Computed values

According to PBE+D3(BJ), ordered BiSbSe<sub>0.5</sub>Te<sub>2.5</sub> (Cm) has an a of 15.28 Å, a unit-cell parameter b of 4.247 Å, a c-axis length of 9.574 Å, a density ρ of 7.392 g/cm^3, a mean nearest-neighbor separation of 2.905 Å and a lattice angle β of the conventional cell of 94.45 degrees. At the PBE+U level, Sr3FeGe5O14 (C2) shows an a of 14.44 Å, a unit-cell parameter b of 8.363 Å, a c-axis length of 5.285 Å and a lattice angle β of the conventional cell of 90.50 degrees. According to PBE, ordered Li<sub>0.5</sub>Na<sub>0.5</sub>Cl<sub>0.5</sub>Br<sub>0.5</sub> (R3m) ((0001)-plane biaxial strain: -1.5%) has an a of 3.893 Å, a c-axis length of 19.75 Å, a density ρ of 2.792 g/cm^3, a mean nearest-neighbor separation of 2.723 Å, a minimum first-shell distance around Cl of 2.678 Å and a maximum first-shell bond length around chlorine of 2.804 Å. At the r2SCAN+D3(BJ) level, MoSSe (C2/m) ((100)-plane biaxial strain: +2%) shows an a of 25.85 Å, a unit-cell parameter b of 3.299 Å, a c-axis length of 5.703 Å, a density ρ of 5.771 g/cm^3, a mean nearest-neighbor separation of 2.455 Å and a minimum first-shell distance around Mo of 2.411 Å. At the PBEsol level, GeO<sub>8</sub>Si<sub>2</sub>W (C2/m) (uniaxial strain ∥ [010]: +0.5%) shows an a of 8.706 Å, a unit-cell parameter b of 5.846 Å, a c-axis length of 4.352 Å, a density ρ of 6.609 g/cm^3, a mean nearest-neighbor separation of 1.826 Å and a minimum first-shell distance around W of 1.963 Å. According to r²SCAN, AgCuSn (I4mm) has an a of 3.564 Å, a c-axis length of 8.393 Å, a density ρ of 9.039 g/cm^3, a mean nearest-neighbor separation of 2.757 Å, a minimum first-shell distance around Sn of 2.739 Å and a maximum first-shell bond length around tin of 2.911 Å. At the PBE level, Al<sub>5</sub>BN<sub>8</sub>Y<sub>2</sub> (P3m1) (at 9 GPa) shows an a of 3.179 Å, a c-axis length of 20.58 Å, a density ρ of 4.016 g/cm^3, a mean nearest-neighbor separation of 1.859 Å, a minimum first-shell distance around Y of 2.092 Å and a maximum first-shell bond length around yttrium of 2.300 Å. According to PBEsol, ordered Hg<sub>0.8</sub>Zn<sub>0.2</sub>Se (R3m) ((0001)-plane biaxial strain: +0.5%) has an a of 4.291 Å, a c-axis length of 52.32 Å, a density ρ of 7.540 g/cm^3, a mean nearest-neighbor separation of 2.596 Å, a minimum first-shell distance around Zn of 2.442 Å and a maximum first-shell bond length around zinc of 2.558 Å. According to PBEsol, InNa<sub>5</sub>S<sub>4</sub> (P2<sub>1</sub>/m) ((010)-plane biaxial strain: +0.75%) has an a of 6.751 Å, a unit-cell parameter b of 8.699 Å, a c-axis length of 7.865 Å, a density ρ of 2.575 g/cm^3, a mean nearest-neighbor separation of 2.621 Å and a minimum first-shell distance around In of 2.471 Å. According to PBEsol, shandite Co<sub>3</sub>In<sub>2</sub>S<sub>2</sub> has an a of 5.237 Å, a c-axis length of 13.38 Å, a density ρ of 7.375 g/cm^3 and a mean nearest-neighbor separation of 2.279 Å. Experiment gives Co3In2S2 (R-3m) a = 5.32, c = 13.68 Å (single crystal, single-crystal XRD). At the PBE level, ordered Ge<sub>0.5</sub>Si<sub>0.5</sub>O<sub>2</sub> (P2<sub>1</sub>) ((100)-plane biaxial strain: -1.2%) shows an a of 5.073 Å, a unit-cell parameter b of 5.038 Å, a c-axis length of 7.050 Å, a density ρ of 3.036 g/cm^3 and a strain along the (100) plane normal of 0.168 %. At the PBE level, ordered CsNiCl<sub>1.5</sub>I<sub>1.5</sub> (Cm) (uniaxial strain ∥ [001]: +0.5%) shows an a of 13.64 Å, a unit-cell parameter b of 8.016 Å, a c-axis length of 6.445 Å, a density ρ of 4.116 g/cm^3, a mean nearest-neighbor separation of 2.776 Å and a minimum first-shell distance around I of 2.754 Å.